Formula; Symmetry; Case; Method; Remark; Result; measured
Mg3SeTe2; P3m1; -1% biaxial strain parallel to (0001); HSE06@PBE; -; calculated VBM–CBM gap 2.6 eV; -
Ni6InAs; P4/mmm; -1.5% biaxial strain in the (001) plane; DFT (PBE); -; "strain energy per atom 4.009 meV per atom; avg. in-plane stress (+ = tension) -3.503 GPa"; -
CaCoOS; Pmmm; -; DFT (PBE); -; "density of states within about 0.2 eV of the Fermi energy 0.697 states/eV per atom; avg. Fermi velocity vF 3.156 10⁵ m/s; spin polarization around the Fermi energy -74.98 %; largest atomic spin magnetic moment 1.734 μ_B"; CaCoOS (P63mc): ordered moment 2.72 μB (for Co, 8 K, neutron powder diffraction)
Cd3Mg5Se8; P222; -; WC; without LO-TO splitting; highest optical phonon frequency at Γ 328 cm^-1; -